PBEsol run on SnSi4C5 in R3m, -1.5% biaxial strain in the (0001) plane finished: volume = 11 Å³ per atom
PBE+D3(BJ) run on ordered WSe0.25S1.75 in Cm, no. 8, biaxial ε∥ = -3.6%, (100) plane (remark: doubtful) finished: mean electron mass = 0.40 electron masses
PBEsol run on Ca2ZrSnO6 in Pmm2, no. 25 finished: lattice constant a = 4.030 Å, lattice constant b = 8.060 Å, lattice constant c = 4.206 Å, density = 4.692 g/cm³, mean distance to the nearest neighbour = 2.091 Å
PBE run on In3Ga2AlP6 in P3m1, no. 156 finished: mean electron mass = 0.18 electron masses
PBEsol run on Ca3ZnF8 in Cmmm, -2.4% biaxial strain in the (100) plane (remark: doubtful) finished: hole mass (harmonic mean over directions) = 4.311 m_e
PBEsol run on CuPt-ordered In0.5Ga0.5Sb in R3m, no. 160, biaxial ε∥ = -0.75%, (0001) plane finished: volume = 31 Å³ per atom
PET-MAD-S 1.6 (machine-learned potential) run on Pb2TiHfO6 in P4/mmm, no. 123 finished: volume = 13 Å³ per atom
r²SCAN+rVV10 run on SrBaZr2O6 in Amm2, no. 38 finished: calculated band gap = 3.8 eV
MACE-MPA-0 (machine-learned potential) run on ZrGeSi2O8 in C2 finished: shear modulus (Hill average) = 16.79 GPa, Young's modulus (Hill average) = 36.85 GPa, Poisson's ratio (Hill average) = 0.097, longitudinal speed of sound in a polycrystal = 3.666 km/s, transverse speed of sound in a polycrystal = 2.449 km/s, elastic Debye temperature = 308.7 K
rSCAN run on SnO in Pmn21, +2% uniaxial strain along [001] finished: calculated band gap = 1.6 eV [experiment: unstrained SnO (P4/nmm): band gap 0.7 eV]
MACE-MPA-0 (machine-learned potential) run on CuZn5O6 in P3m1, no. 156 finished: lowest optical phonon at the zone centre (negative if imaginary) = 41.49 cm⁻¹
MACE-MPA-0 (machine-learned potential) run on Fe3Co2Ni in P4/mmm, no. 123, biaxial ε∥ = +1%, (100) plane finished: volume = 12 Å³ per atom